Calculations on HfZr4SiN2 (space group P-6m2, hexagonal) with PBEsol yield an average DOS within approximately ±0.2 eV of the Fermi level of 0.569 states/eV per atom, a polycrystalline shear modulus in the Voigt-Reuss-Hill approximation of 74.38 GPa, an aggregate Young's modulus Y (VRH) of 192.6 GPa, a single-crystal elastic constant C11 of 255.5 GPa, a single-crystal elastic constant C12 of 110.3 GPa and a single-crystal elastic constant C13 of 97.94 GPa.
Calculations on Ni7Re (space group P-6m2, hexagonal) with SCAN yield an average DOS within approximately ±0.2 eV of the Fermi level of 1.300 states/eV per atom.
Calculations on CrTa2NbN4 (space group R3m) with OFR2 yield an average DOS within approximately ±0.2 eV of the Fermi level of 0.407 states/eV per atom, a spin polarization near the Fermi level of 2.53 % and a maximum spin magnetic moment on a single atom of 2.592 μB.
With r2SCAN, we obtain for MoHf3N3 (space group R3m, rhombohedral) (external pressure of 6 GPa) an average DOS within approximately ±0.2 eV of the Fermi level of 0.682 states/eV per atom.
With SG4, we obtain for Zn2LaSrSi2 (space group P-3m1, trigonal) an average DOS within approximately ±0.2 eV of the Fermi level of 0.433 states/eV per atom.
With r2SCAN, we obtain for Ir6CrMo (space group P4/mmm, tetragonal) ([100] axis strained uniaxially by -1.5%) an average DOS within approximately ±0.2 eV of the Fermi level of 0.593 states/eV per atom, a spin polarization near the Fermi level of 44.34 % and a maximum spin magnetic moment on a single atom of 2.818 μB.
Calculations on HfBaSe3 (space group P6_3/mmc, hexagonal) (cell parameters taken from BaTiSe3) with LDA (remark: doubtful) yield an average DOS within approximately ±0.2 eV of the Fermi level of 0.248 states/eV per atom.
Calculations on Bi5Ta3In (space group P6/mmm, hexagonal) with r2SCAN+rVV10 (remark: doubtful) yield an average DOS within approximately ±0.2 eV of the Fermi level of 0.507 states/eV per atom.
With LDA, we obtain for GaCrVC (space group P6_3mc, hexagonal) an average DOS within approximately ±0.2 eV of the Fermi level of 0.723 states/eV per atom.
Calculations on Bi2CdMgNaCs (space group Pmm2, orthorhombic) with SCAN+rVV10 yield an average DOS within approximately ±0.2 eV of the Fermi level of 0.064 states/eV per atom.
Calculations on Ni2Co3Ru (space group Amm2, orthorhombic) with PBEsol yield an average DOS within approximately ±0.2 eV of the Fermi level of 1.200 states/eV per atom, a spin polarization near the Fermi level of -28.51 % and a maximum spin magnetic moment on a single atom of 1.507 μB.
Calculations on PbSiGe6 (space group I-4) (-2.25% biaxial strain in the (110) plane) with GFN1-xTB (tight binding) yield an average DOS within approximately ±0.2 eV of the Fermi level of 0.056 states/eV per atom, an energy relative to the unstrained structure of 9.482 meV/atom and an average in-plane normal stress (+ tensile, − compressive) of -2.486 GPa.
Calculations on GaNi5P (space group P4/mmm, tetragonal) ((100) biaxial strain, ε_∥ = +2%, ε_⊥ = 0) with v2-sregTM yield an average DOS within approximately ±0.2 eV of the Fermi level of 0.198 states/eV per atom.
With LDA, we obtain for V2ReS6 (space group Cm) an average DOS within approximately ±0.2 eV of the Fermi level of 0.428 states/eV per atom.
With LDA, we obtain for MnFe2B2 (space group P4/mbm, tetragonal) an average DOS within approximately ±0.2 eV of the Fermi level of 0.923 states/eV per atom, a spin polarization near the Fermi level of -1.69 %, a polycrystalline shear modulus in the Voigt-Reuss-Hill approximation of 125.0 GPa, an aggregate Young's modulus Y (VRH) of 328.0 GPa, a single-crystal elastic constant C11 of 451.8 GPa and a single-crystal elastic constant C12 of 269.5 GPa.
With HSE06, we obtain for B4N2PAs (space group Cm, monoclinic) an average DOS within approximately ±0.2 eV of the Fermi level of 0.109 states/eV per atom.
With PBEsol, we obtain for GaNiSc2 (space group P4/mmm, tetragonal) an average DOS within approximately ±0.2 eV of the Fermi level of 0.603 states/eV per atom and an average v_F of 3.719 10⁵ m/s.
With r2SCAN, we obtain for ZnAg2Mg (space group P4/mmm, tetragonal) (cell parameters taken from MgAg2Sn) an average DOS within approximately ±0.2 eV of the Fermi level of 0.299 states/eV per atom.
Calculations on MoTa2Se4Te2 (space group P3m1, trigonal) (+1.5% biaxial strain parallel to (0001)) with HSE06 yield an average DOS within approximately ±0.2 eV of the Fermi level of 0.535 states/eV per atom.
With OFR2, we obtain for AlV2 (space group I4/mmm, tetragonal) an average DOS within approximately ±0.2 eV of the Fermi level of 0.878 states/eV per atom and an average v_F of 2.848 10⁵ m/s.
Calculations on NbTa5 (space group P-3m1, trigonal) (+1.5% axial strain along [0001] at fixed cross-section) with r2SCAN yield an average DOS within approximately ±0.2 eV of the Fermi level of 1.271 states/eV per atom, an energy relative to the unstrained structure of 3.732 meV/atom and a uniaxial normal stress (compression negative) of 4.341 GPa.
Calculations on fcc Co with LDA yield an average DOS within approximately ±0.2 eV of the Fermi level of 1.312 states/eV per atom, an average v_F of 3.367 10⁵ m/s, a spin polarization near the Fermi level of -48.45 % and a maximum spin magnetic moment on a single atom of 1.486 μB. Measurements on Co (cubic close-packed (fcc), nanocrystalline, Fm-3m) find an ordered moment of 1.8 μB (film, 21.6 nm, for Co, 300 K, SQUID magnetometry).
With PBEsol+SOC, we obtain for AgCrSc2 (space group P4/mmm, tetragonal) an average DOS within approximately ±0.2 eV of the Fermi level of 0.908 states/eV per atom, a maximum spin magnetic moment on a single atom of 2.155 μB and a magnitude of the largest atomic orbital magnetic moment of 0.012 μB.
Calculations on AlIn4N4Sb (space group R3m, rhombohedral) (+1% biaxial strain parallel to (0001)) with PBEsol yield an average DOS within approximately ±0.2 eV of the Fermi level of 0.144 states/eV per atom, an energy relative to the unstrained structure of 2.029 meV/atom and an average in-plane normal stress (+ tensile, − compressive) of 2.105 GPa.